Benchmark for C5H5AgClN5O4 (P-1)

Volume
- calculated, r²SCAN+rVV10: 10.44 Å³/atom
- experiment: 10.72 Å³/atom (113 K, diffraction)